Calculated properties

formula, space group, case, method, calculated largest eigenvalue gap in the neighborhood of the Fermi level [eV], calculated occupied-unoccupied gap [eV], measured
SnHgCuAgTe4, "I-4, #82", -, HSE06, 0.425, 0.425, -
ferroelectric LiNbO3, R3c, -, HSE06, 5.039, 5.039, "optical gap 3.78 eV (ferroelectric, direct, optical absorption)"
CdKCO3F, "P-6c2, #188", -, HSE06, 4.924, 4.924, "CdKCO3F (P-6m2): optical gap 5.46 eV (powder, UV-vis diffuse reflectance)"
Cd4SnGeO8, C2/m, "neutral O vacancy (next to 3 Cd and 1 Sn), 28-atom cell", HISS, 1.499, 1.499, -